Compound  Symmetry  Functional  Result  experimental value
Fe2NiPd intermetallic  P4/mmm, no. 123  DFT (r2SCAN)  Fe magnetic moment 3.10 μB; Ni magnetic moment 0.86 μB; Pd magnetic moment 0.33 μB  -
vanadium manganese boride (VMnB4)  P6/mmm, no. 191  DFT (r2SCAN)  V magnetic moment -0.40 μB; Mn magnetic moment 2.61 μB  -
thallium nickel plutonium sulfide (TlNiPuS3)  Cmcm, no. 63  DFT (r2SCAN)  Ni magnetic moment -1.02 μB; Pu magnetic moment 4.24 μB  -
C30H30CoF6N6O2  P-1  r²SCAN+rVV10  Co magnetic moment 2.55 μB; O magnetic moment 0.04 μB  -
Nb6VRh intermetallic  Pm-3, no. 200  DFT (r2SCAN)  V magnetic moment 1.46 μB  -
strontium chromium fluoride (Sr2CrF6)  P42/mnm, no. 136  r²SCAN+U  Cr magnetic moment 3.17 μB  -
lithium chromium vanadium oxide (LiCrV2O7)  C2, no. 5  r²SCAN+U  Cr magnetic moment 2.35 μB; V magnetic moment 0.07 μB  -
SrAg2MnBr8  P2/m  r²SCAN+U+rVV10  Ag magnetic moment -0.23 μB; Mn magnetic moment 4.31 μB  -
palladium chromium telluride (Pd2CrTe6)  C2/m, no. 12  r²SCAN+rVV10  Cr magnetic moment 3.03 μB  -
rubidium plutonium sulfide (RbPu2S6)  Immm, no. 71  r²SCAN+rVV10  Pu magnetic moment 4.40 μB  -
Y5Pd2Al intermetallic  I4/mcm, no. 140  DFT (r2SCAN)  Al magnetic moment 0.05 μB  -
MnCr4Te8  R-3m  r²SCAN+rVV10  Mn magnetic moment 4.22 μB  -
RaPu(PO4)2  C2/c  DFT (r2SCAN)  Pu magnetic moment 3.65 μB  -
strontium copper ruthenium oxide (Sr2CuRuO6)  I4/m, no. 87  r²SCAN+U  Cu magnetic moment -0.67 μB; Ru magnetic moment 1.04 μB  -
AlPuF6  Fm-3m  r²SCAN+U  Pu magnetic moment 4.40 μB  -
HfZrRuIr  F-43m  DFT (r2SCAN)  Hf magnetic moment -0.05 μB; Zr magnetic moment -0.04 μB; Ru magnetic moment 0.56 μB; Ir magnetic moment 0.31 μB  -
CoPt12Ga3 intermetallic  P4/mmm, no. 123  DFT (r2SCAN)  Co magnetic moment 2.41 μB  -
Mn2Ni9Zn intermetallic  P4/mmm, no. 123  DFT (r2SCAN)  Mn magnetic moment 3.51 μB; Zn magnetic moment -0.04 μB  -
Fe3Pt  R-3m  DFT (r2SCAN)  Fe magnetic moment 3.03 μB; Pt magnetic moment 0.48 μB  Fe3Pt (Cu3Au type, Pm-3m): ordered moment = 2.7 μB (for Fe, 4.2 K, atomically ordered); Fe3Pt (ordered fcc, Pm-3m): ordered moment = 0.5 μB (for Pt)
La2Y2Si2O  I4/mmm, no. 139  DFT (r2SCAN)  La magnetic moment 0.19 μB; Y magnetic moment 0.03 μB  -
K2CuCrS4  Fddd  r²SCAN+rVV10  Cu magnetic moment -0.09 μB; Cr magnetic moment 1.19 μB; S magnetic moment -0.05 μB  -
iron aluminum iridium oxide (FeAlIrO6)  P-31c, no. 163  r²SCAN+U  Fe magnetic moment 3.99 μB; Ir magnetic moment -1.02 μB; O magnetic moment -0.12 μB  -
CoPd3 intermetallic  P63/mmc, no. 194  DFT (r2SCAN)  Co magnetic moment 2.35 μB; Pd magnetic moment 0.32 μB  CoPd3 (alloy, Fm-3m): ordered moment = 0.45 μB (for Pd, neutron diffuse scattering); CoPd3 (phase not stated): ordered moment = 2 μB (for Co, neutron diffraction)
Ag5OF4  I4/m  DFT (r2SCAN)  O magnetic moment 0.32 μB; F magnetic moment 0.03 μB  -
barium europium bismuth oxide (Ba2Eu2Bi2O)  I4/mmm, no. 139  r²SCAN+rVV10  Eu magnetic moment 6.69 μB; Bi magnetic moment -0.06 μB; O magnetic moment -0.08 μB  -
Rb2NaCmF6  I4/m, no. 87  DFT (r2SCAN)  Cm magnetic moment 6.34 μB  -
radium vanadium sulfide (RaVS3)  Cmc21, no. 36  DFT (r2SCAN)  V magnetic moment 0.91 μB  -
manganese zirconium telluride (MnZrTe4)  P2/m, no. 10  r²SCAN+rVV10  Mn magnetic moment 3.75 μB; Zr magnetic moment 0.05 μB  -
cesium actinium plutonium oxide (Cs2Ac2PuO6)  C2/m, no. 12  r²SCAN+U  Pu magnetic moment 3.57 μB  -
neptunium technetium silicide (Np2Tc3Si4)  P21/c, no. 14  DFT (r2SCAN)  Np magnetic moment 3.40 μB  -
lithium manganese iron fluoride (LiMnFeF6)  P321, no. 150  r²SCAN+U  Mn magnetic moment 4.21 μB  -
tantalum vanadium iodide (TaVI6)  P-31m, no. 162  r²SCAN+U+rVV10  Ta magnetic moment -0.54 μB; V magnetic moment 2.54 μB  -